We ran TPSS on hexagonal copper cyanide [P6mm, no. 183] ((11-20) in-plane biaxial strain of +1.2%) and found that its calculated smallest direct gap is 1.704 eV.
We ran r2SCAN on C12H14N4O2 [P21/c] (at 6 GPa) and found that its calculated smallest direct gap is 3.354 eV.
When monoclinic Cd6S2Se3Te [Cm, no. 8] ((001) in-plane biaxial strain of -1.6%) is calculated with HSE06, the calculated smallest direct gap is 1.196 eV, the energy relative to the unstrained cell is 2.959 meV/atom and the mean in-plane stress, positive in tension is -1.040 GPa.
When tetragonal ZnCdLa2As2O2 [P-4m2, no. 115] is calculated with HSE06, the calculated smallest direct gap is 1.706 eV and the hole mass (harmonic mean over directions) is 0.355 m_e.
When monoclinic ordered Ge1.5Si1.5N4 [C2, no. 5] (same cell size and shape as Sn3Si3N8) is calculated with revPBE0, the calculated smallest direct gap is 3.671 eV.
We ran HSE06+D3 on C5H9NSe3S [P1] and found that its calculated smallest direct gap is 2.654 eV.
When tetragonal LiNaFr2S2 [P-4m2, no. 115] is calculated with SOGGA11-X, the calculated smallest direct gap is 5.004 eV.
We ran r2SCAN on orthorhombic CaAsP [Pna21, no. 33] and found that its calculated smallest direct gap is 1.362 eV.
We ran sX-LDA on monoclinic Tl3AgNa2S6 [C2/m, no. 12] ((001) in-plane biaxial strain of +2.25%) and found that its calculated smallest direct gap is 0.904 eV.
We ran HSEsol on Cd2SSe [P4/mmm] and found that its calculated smallest direct gap is 1.354 eV.
When C4H10N2O4 [Pccn] (+1% biaxial strain in the (010) plane) is calculated with HISS, the calculated smallest direct gap is 7.930 eV.
When monoclinic SnTa2O6 [C2/m, no. 12] ((001) in-plane biaxial strain of -0.8%) is calculated with WC, the calculated smallest direct gap is 2.681 eV.
We ran DD-RSH-CAM on orthorhombic HgAuCsSe2 [Cmme, no. 67] (same cell size and shape as CsAuHgS2) and found that its calculated smallest direct gap is 2.671 eV.
When orthorhombic MgCu2I4 [Cmmm, no. 65] is calculated with HSE06, the calculated smallest direct gap is 1.075 eV.
We ran N12-SX on In3AlAs2Sb2 [Amm2] and found that its calculated smallest direct gap is 0.511 eV.
We ran PBEsol+D3 on triclinic P4SeO7 [P-1, no. 2] (at 6 gigapascals) and found that its calculated smallest direct gap is 2.763 eV.
When trigonal PbInScCl6 [P312, no. 149] is calculated with PBEsol, the calculated smallest direct gap is 2.870 eV.
When orthorhombic magnesium silicon nitride (+1.6% axial strain along [001] at fixed cross-section) is calculated with DD-RSH-CAM, the calculated smallest direct gap is 6.657 eV. Experimentally, MgSiN2 (Pna21) has a smallest direct gap of 6.35 eV (film, optical transmittance).
We ran r²SCAN0 on triclinic C8H6BrN3O2 [P-1, no. 2] (at 2 gigapascals) and found that its calculated smallest direct gap is 4.789 eV.
When monoclinic Pb2Se3 [C2/c, no. 15] is calculated with HSE06, the calculated smallest direct gap is 1.048 eV.
We ran HSE06 on ZnNbVO6 [Cm] and found that its calculated smallest direct gap is 4.062 eV.
When rhombohedral ordered Cd0.25Zn0.75O [R-3m, no. 166] ((0001) in-plane biaxial strain of +1%) is calculated with HSE06, the calculated smallest direct gap is 1.932 eV and the median energy of the optical transitions is 8.932 eV. As measured, Cd0.25Zn0.75O (alloy, P63mc) has a band gap of 2.46 eV (film, near-band-edge luminescence).
We ran HSE06 on trigonal PbMg2Cl6 [P-31m, no. 162] ((0001) in-plane biaxial strain of -1.5%) and found that its calculated smallest direct gap is 5.267 eV, its energy relative to the unstrained cell is 2.318 meV/atom and its mean in-plane stress, positive in tension is -0.949 GPa.
We ran B3PW91 on rhombohedral bismuth triselenide (uniaxial [11-20] strain of +1%) and found that its calculated smallest direct gap is 1.264 eV. Experiment gives unstrained Bi2Se3 (tetradymite, R-3m) a band gap of 0.27 eV (298 K).
We ran N12 on rhombohedral Cd3PbS3Se [R3m, no. 160] (at 4 gigapascals) and found that its calculated smallest direct gap is 1.257 eV.
When K2I3Br [C2/m] is calculated with optB86b-vdW, the calculated smallest direct gap is 1.927 eV.
We ran HSE06 on cubic lutetium disilicate [Fd-3m, no. 227] and found that its calculated smallest direct gap is 7.201 eV. As measured, Lu2Si2O7 (C2/m) has an optical gap of 7.15 eV (10 K, exciton peak in synchrotron VUV luminescence excitation).
When cubic BaZrO3 [Pm-3m] (-1% biaxial strain in the (110) plane) is calculated with HSE06, the calculated smallest direct gap is 4.926 eV. In experiments on unstrained BaZrO3 (cubic perovskite, Pm-3m), the smallest direct gap is 5.3 eV (Gamma-Gamma).
When monoclinic C5H8NO3PS [P21/c, no. 14] (at 3 gigapascals) is calculated with TASK, the calculated smallest direct gap is 3.175 eV.
We ran HSE06 on orthorhombic ZrAg3KSe2S2 [Cmm2, no. 35] ((001) in-plane biaxial strain of +3%) and found that its calculated smallest direct gap is 2.912 eV, its hole mass (harmonic mean over directions) is 0.871 m_e, its energy relative to the unstrained cell is 8.716 meV/atom and its mean in-plane stress, positive in tension is 1.534 GPa.
We ran MN15 on Ga3Al2P4Sb [Imm2] (+1.5% biaxial strain in the (001) plane) and found that its calculated smallest direct gap is 2.859 eV.
We ran HSE06 on 36H-carborundum (biaxially strained by +1% in the (0001) plane, cell otherwise fixed) and found that its calculated smallest direct gap is 3.927 eV. In the lab, unstrained SiC (3C, F-43m) shows a smallest direct gap of 5.8 eV (X5v-X1c critical point transition, assigned with band calculation, reflectivity).